We ran DFT-PBEsol on a neutral Cl monovacancy (VCl) in LuSb₂O₄Cl (No. 123) (32 atoms per supercell, pure elements as reference) and found that its E_f is 2.79 eV. We ran DFT-HSE06 on SrLaIn (P63/mmc) and found that its calculated E_gap is 0.00 eV. When Sc₂GaF₉ (No. 164) is calculated with DFT-HSE06 (remark: doubtful: it includes the strain energy of another functional's geometry), the energy relative to the composition-weighted average of ScF₃ and GaF₃ in their Pm3̄m forms is -7.721 meV atom⁻¹. When Hf2MnCo3 (R-3m) is calculated with DFT-HSE06, the calculated E_gap is 0.00 eV. We ran EV93 on Mn substituting for Fe in SrLaFeSnO6 (Pc) (1 in 4) (remark: not the ground state; doubtful: the moment doesn't fit the electron count, so bands are partly filled on this k-mesh) and found that its total spin moment per cell is 18.84 Bohr magnetons and its maximum local spin moment is 4.016 Bohr magnetons. When the (110) face of Ca₃LaGe₂ (No. 26) (4.2 Å thick layer) is calculated with r2SCAN+D3(BJ)-ATM, the calculated E_gap is 0.00 eV. When a Sn dopant on a Mg site (SnMg) in MgSc₂Au₄Al (No. 166) (1-in-4 replacement) is calculated with DFT-PBEsol, the DOS near E_F (about ±0.4 eV) is 0.434 states/eV per atom. When the (100) surface of CaNi2Ga2 (I4/mmm) (6.1 Å film) is calculated with DFT-r2SCAN, the DOS near E_F (about ±0.2 eV) is 0.502 states/eV per atom. In the lab, undoped RbAuCl4 (layered ABX4 type, monoclinic, C2/c) shows an optical gap of 2.37 eV (powder absorption spectroscopy). When Cd substituting for Au in RbAuCl4 (C2/c) (1 in 6) is calculated with N12-SX, the calculated width of the largest electronic gap close to E_F is 2.284 eV, the calculated energy separation between the highest filled and lowest empty states is 1.116 eV, the total spin moment per cell is 1 Bohr magnetons and the maximum local spin moment is 0.186 Bohr magnetons. We ran HISS on TaAuAg (No. 129) and found that its calculated E_gap is 0.00 eV. When PtCu3Zn (C2/m) is calculated with vdW-DF-C09, the DOS near E_F (about ±0.2 eV) is 0.318 states/eV per atom. We ran DFT-HSE06 on a neutral Mg monovacancy (VMg) in ordered CaMg₀.₅Zn₁.₅ (No. 194) (36 atoms per supercell, pure elements as reference) (remark: doubtful: it includes the strain energy of another functional's geometry) and found that its E_f is 1.13 eV. We ran SevenNet-0 (machine-learned potential) on MnCo5 (P4/mmm) (remark: without LO-TO splitting) and found that its highest optical phonon frequency at Γ is 316 cm^-1. We ran HSE12s on BaAgHgGa₃ (No. 194) and found that its V/N is 23.0 Å³ per atom. We ran SG4 on a neutral interstitial B atom (Bᵢ) in Ca₃Mg₂Ag (No. 12) (supercell of 36 atoms) and found that its DOS near E_F (about ±0.4 eV) is 0.733 states/eV per atom. We ran DFT-PBEsol on a Li dopant on a Cu site (LiCu) in L1₁-ordered PtCu (1-in-16 replacement) and found that its DOS near E_F (about ±0.4 eV) is 0.529 states/eV per atom. When the (100) face of CeCoGe (No. 129) (4.1 Å thick layer) is calculated with DFT-PBEsol, the surface energy per unit area is 1.21 J/m^2. We ran DFT-PBEsol on the (010) face of Ag₃Cd₂BiO₆ (No. 12) (5.1 Å thick layer) and found that its ionization potential is 5.13 eV. We ran DFT-HSE06 on a film, in (100) orientation, of Zr₂Ge (~8 Å thick, outermost Ge replaced by Si) and found that its work function φ is 3.46 eV. We ran DFT-r2SCAN on a Nb dopant on a Ta site (NbTa) in TiAl3-type TaPd₃ (1-in-9 replacement) and found that its energy of substitution is 0.16 eV. When GeBi₂Se₄ (No. 160) is calculated with LDA (VWN), the calculated E_gap is 0.27 eV. When a neutral Cu vacancy (4-fold site) in SrCu7O12 (Im-3) (40-atom cell, from the pure elements) is calculated with r2SCAN+D3(BJ), the E_f is 5.97 eV. When a Mn dopant on a Ni site (MnNi) in Pd₃Ni (No. 139) (1-in-8 replacement) is calculated with PET-OMat-S (machine-learned potential), the energy of substitution is -1.01 eV. We ran r2SCAN+rVV10 on a free-standing 2D crystal of CoTeS (No. 156) (4 monolayers) and found that its DOS near E_F (about ±0.2 eV) is 0.475 states/eV per atom. When Rh substituting for Ni in B20 NiSi (P213) (1 in 16) is calculated with DFT-r2SCAN, the DOS near E_F (about ±0.4 eV) is 0.316 states/eV per atom. When a neutral Te-on-Nb antisite defect (TeNb) in NbTe₅ (No. 63) (supercell of 36 atoms) is calculated with rev-vdW-DF2, the DOS near E_F (about ±0.4 eV) is 0.434 states/eV per atom. We ran rVV10 on a neutral I vacancy in AgC4NH3I (P-1) (60-atom cell, from the pure elements) and found that its E_f is 3.03 eV. We ran PET-OMAD-S (machine-learned potential) on a Sc dopant on a Hf site (ScHf) in HfIrCu₄ (No. 216) (1-in-4 replacement) and found that its energy of substitution is 0.11 eV. When Os2AlInO8 (P-1) is calculated with DFT-r2SCAN, the DOS near E_F (about ±0.4 eV) is 0.288 states/eV per atom, the spin polarization near the Fermi level is -3.55 %, the maximum local spin moment is 1.722 Bohr magnetons and the energy relative to the composition-weighted average of OsAlO₄ and OsInO₄ in their P21/c forms is 11.86 meV atom⁻¹. We ran DFT-r2SCAN on CaHf₂Ir₂ (No. 139) and found that its DOS near E_F (about ±0.4 eV) is 0.580 states/eV per atom. We ran AM05 on the (100) face of Sc₂Zn₂Al (No. 127) (10.1 Å thick layer) and found that its calculated E_gap is 0.00 eV. We ran DFT-r2SCAN on the (100) surface of NbWGe2Si2 (C2/m) (8.1 Å film) and found that its average nearest-neighbor distance ⟨d_NN⟩ is 2.576 Å, its z_max − z_min of the slab's atomic positions is 6.769 Å and its shortest interatomic distance is 2.506 Å.